With r²SCAN, we obtain for nickel selenide [P42/mmc] a volume of 19 Å³ per atom. In the lab, NiSe (P63/mmc) shows a volume of 15.55 Å³/atom (diffraction).

Calculations on TaNbS2Se2 [P3m1] with HSE06+D3(BJ) yield a volume of 19 Å³ per atom.

Calculations on MoTa5 [P-3m1] with EAM (force field) yield a volume of 18 Å³ per atom.

Calculations on CdScAsS [R3m] with r2SCAN-L yield a volume of 27 Å³ per atom.

Calculations on L12 NiPt3 with vdW-DF-C09 yield a volume of 14 Å³ per atom.

With HSE06, we obtain for AuPtBa2 [Amm2] (at 1.5 GPa) a volume of 31 Å³ per atom.

With r²SCAN, we obtain for ordered Mg0.5Cd0.5O [R3m] a volume of 14 Å³ per atom.

Calculations on Zn2PdLaSi [Imm2] with PET-OMat-S (machine-learned potential) yield a volume of 19 Å³ per atom.

With r2SCAN+rVV10, we obtain for In2Cu2Ni3Co [Fmmm] a volume of 13 Å³ per atom.

Calculations on InZn3LaBa [P3m1] with HSE12 yield a volume of 28 Å³ per atom.

With r2SCAN-L, we obtain for Al3ZnBa [I-4m2] a volume of 23 Å³ per atom.

Calculations on CsNaLiSb [R3m] with OFR2 yield a volume of 37 Å³ per atom.